Simulation summary

Compound	Symmetry	Case	Method	Remark	Result	experiment
Ta2RuPtSn2	P-4m2	-	DFT-r2SCAN	-	crystallographic density Dx 12.48 g/cc; ΔE vs. competing phases 5 meV per atom; cohesive energy 6.20 eV/atom	-
VPS3	Cmc21, orthorhombic	-	DFT-r2SCAN	-	formation energy per atom -0.79 eV/atom	-
Ba3Fe2O5Te	P4/mmm, tetragonal	-	DFT-r2SCAN	-	volume per atom 17.9 Å^3/atom	-
K2Si5S11	P1	-	G0W0 with the Bethe-Salpeter equation (from r2SCAN)	-	calculated optical band gap (G0W0-BSE) 3.83 eV; G0W0-BSE energy of the first direct exciton 3.84 eV; calculated exciton binding energy Eb accounted for in the optical band gap 0.44 eV	-
Ag2PdO2	Immm, orthorhombic	-	DFT-HSE06	-	volume per atom 14.0 Å^3/atom	volume = 13.56 Å³/atom (diffraction)
Gd2TeS2	P-3m1, trigonal	-	r2SCAN+D3	-	maximum magnetic moment on an individual atom 6.97 μB; saturation magnetic polarisation Js 0.00 T; magnetic energy difference ΔE = E_other − EFM (lowest-energy other order) -3 meV per magnetic atom	-
Zr2CoH5	I4cm, tetragonal	-	DFT-PBE	-	modulus of elasticity in shear 67 GPa; tensile modulus 174 GPa	-
SiIF7	P-1, triclinic	-	r2SCAN+D4	-	formation energy per atom -2.50 eV/atom	-
Zr2Br3Cl3	P-62m, hexagonal	-	r2SCAN+rVV10	-	formation energy per atom -1.84 eV/atom	-
AuSiAs	Cc, monoclinic	-	r2SCAN+rVV10	-	volume per atom 20.3 Å^3/atom	-
Li2FeAlO4	P2/m, monoclinic	-	PET-OMat	-	MLIP-predicted thermal pressure coefficient αK_T at 300 K 4.96 MPa/K	-
NaLi4Ba	F-43m, cubic	-	DFT-r2SCAN	-	total magnetic moment per atom 0.07 μB per atom	-
K3Fe2Te4F	Imm2, orthorhombic	-	r2SCAN+rVV10	-	crystallographic density Dx 4.22 g/cc; ΔE vs. competing phases 83 meV per atom; cohesive energy 3.34 eV/atom	-
cubic NaMn7O12	-	-	r2SCAN+U	-	modulus of elasticity in shear 84 GPa; tensile modulus 222 GPa	-
GdBe4B	P6/mmm, hexagonal	-	DFT-r2SCAN	-	total magnetic moment per atom 0.00 μB per atom	-
KCrOsO6	Imma	-	r2SCAN+rVV10	the magnetic order is undecided	total magnetic moment per atom 0.33 μB per atom	-
BaSO4	F-43m, cubic	-	DFT-HSE06	-	calculated bandgap 6.11 eV	-
Ra2WMoO6	I4/mmm, tetragonal	-	r2SCAN+U	-	K0 162 GPa	-
Ba2LaFe3O9	P-3m1, trigonal	-	DFT-r2SCAN	-	volume per atom 12.1 Å^3/atom	-
Th2Ru6BC	Fm-3m, cubic	NSP calculation	DFT-r2SCAN	-	crystallographic density Dx 12.05 g/cc; cohesive energy 6.77 eV/atom; DOS at EF 0.35 per eV per atom	-
half-Heusler MnPdSb	F-43m	transition: Curie	PBE force theorem	-	force-theorem Weiss temperature 711 K; width of the magnon spectrum from force-theorem calculations 112 meV; coefficient D of the long-wavelength magnon dispersion ħω ≈ Dq² from the force theorem 336 meV Å²	-
K3AgTe5	P2/m, monoclinic	-	r2SCAN+rVV10	-	crystallographic density Dx 4.34 g/cc; ΔE vs. competing phases 90 meV per atom; cohesive energy 2.69 eV/atom; DOS at EF 0.23 per eV per atom	-
SrMo2O4	I41/amd, tetragonal	-	r2SCAN+U	-	maximum magnetic moment on an individual atom 1.77 μB; saturation magnetic polarisation Js 0.00 T; magnetic energy difference ΔE = E_other − EFM (lowest-energy other order) -42 meV per magnetic atom	-
MoBr3	P-62m, hexagonal	-	r2SCAN+rVV10	-	formation energy per atom -0.74 eV/atom	MoBr3 (phase not stated): formation enthalpy = -0.736 eV/atom (298 K)